DFT results

CoPtSi₄ (112̄0) [R3̄m, #166] (7.8 Å film) was studied in PET-OMat-S (machine-learned potential), where its surface energy equals 1.29 J/m².
Within PBE+D3, InN (110) [F4̄3m, #216] (10.6 Å film) is found to have an electron affinity of 4.81 eV. Experiment gives InN (P63mc) an electron affinity of 5.7 eV.
NaSi₂N₃ [Cmc2₁, #36] was studied in PBE (remark: doubtful: it includes the strain energy of another functional's geometry), where its energy of formation equals -1.05 eV per atom.
Ge₄S₂SeTe [Pm, #6] was studied in rev-vdW-DF2, where its shear modulus (Hill average) equals 19.49 GPa, its Young's modulus (Hill average) equals 47.92 GPa and its Poisson's ratio (Hill average) equals 0.229.
The neutral Se vacancy in 2H-NbSe₂ (24-atom cell) was studied in PBE+D3(BJ) (remark: doubtful), where its density of states within about 0.4 eV of the Fermi level equals 0.564 states/eV per atom.
SnGe₂ (010) [Imm2, #44] (12.8 Å film, hydrogen-capped) was studied in PBE+D3, where its ionization potential equals 4.06 eV.
Within PBEsol, Si at the As position in ordered InP₀.₅As₀.₅ [R3̄m, #166] (25% Si) is found to have a density of states within about 0.4 eV of the Fermi level of 0.441 states/eV per atom.
L12 Zr₃Al (111) (10.1 Å film) was studied in BLYP, where its density of states within about 0.2 eV of the Fermi level equals 1.508 states/eV per atom.
Neutral antisite P on the Nb sublattice (site 1 of 3) in TaNb₃AsP₃ [Cm, #8] (24-atom cell) was studied in r²SCAN+SOC, where its density of states within about 0.4 eV of the Fermi level equals 0.362 states/eV per atom.
An atomically thin sheet of SnSe₂ was studied in LDA, where its ionization potential equals 6.21 eV.
A sheet of BiSbBr6 [R3] (3 layers) was studied in PBE0@PBE, where its calculated band gap equals 3.84 eV.
A sheet of Cu2Sb2Se5 [P-3m1] (2 layers) was studied in PBE+D3(BJ), where its cleavage energy equals 0.46 J/m².
Within PET-MAD-S 1.6 (machine-learned potential), Cs₄SnPb₃I₁₂ [I4/m, #87] is found to have a shear modulus (Hill average) of 6.78 GPa, a Young's modulus (Hill average) of 17.81 GPa, a highest zone-centre vibration of the computed cell of 116.2 cm⁻¹ and an energy of mixing from CsSnI3 and CsPbI3 in the P4/mbm structure of 1.149 meV/atom.
Ge at the Al position (site 3 of 3) in Mg₂GaAl₃O₈ [P1, #1] (1 in 6) was studied in LDA (remark: doubtful), where its net spin moment of the cell equals 0.059 μB and its largest spin moment on one atom equals 0.014 μB.
Within RPBE, Zn at the Al position (site 1 of 3) in InAlPAs [P3m1, #156] (1 in 9) (remark: doubtful: it includes the strain energy of another functional's geometry) is found to have a substitution energy of 1.34 eV.
Within PBE+D3, α-Bi₂O₃ is found to have a calculated band gap of 2.33 eV. In the lab, it shows a band gap of 2.85 eV (α, monoclinic).
In₂GaSb₃ (100) [I4̄m2, #119] (4.6 Å film) was studied in PBE, where its electron affinity equals 4.01 eV.
Within PBEsol, α-cristobalite-like CO₂ (100) [P4₁2₁2, #92] (6.1 Å film) is found to have an electron affinity of 4.45 eV.
The neutral C vacancy (site 2 of 2) in Zr₅Al₂C₃ [C2/m, #12] (30-atom cell) was studied in r²SCAN+D3(BJ)-ATM, where its density of states within about 0.4 eV of the Fermi level equals 0.377 states/eV per atom.
Within LDA, the (010) surface of Ga3AlN2P2 [Cm] (7.0 Å film) (remark: doubtful: it includes the strain energy of another functional's geometry) is found to have a surface energy of 1.03 J/m².
An atomically thin sheet of 2H-PbI₂ [P3̄m1, #164] (1 layer) was studied in RPBE, where its calculated smallest direct gap equals 3.072 eV. As measured, bulk PbI2 (P-3m1) has a band gap of 2.32 eV (298 K, direct).
Within PET-OMAD-S (machine-learned potential), neutral antisite Ga on the Li sublattice (next to 7 Ga and 7 Li) in Li₃Ga₂ [R3̄m, #166] (35-atom cell, Ga-rich) is found to have a defect formation energy of 0.06 eV.
rock-salt NaF [Fm-3m] was studied in LDA, where its lattice constant a equals 4.497 Å, its density equals 3.067 g/cm³, its mean distance to the nearest neighbour equals 2.248 Å and its shortest distance between two atoms equals 2.248 Å. In the lab, it shows a = 4.62 Å (298 K) and a density of 2.78 g/cm³ (villiaumite).
Within PBE, an atomically thin sheet of ordered In₀.₅Ga₀.₅Se (remark: doubtful) is found to have an electron affinity of 3.85 eV.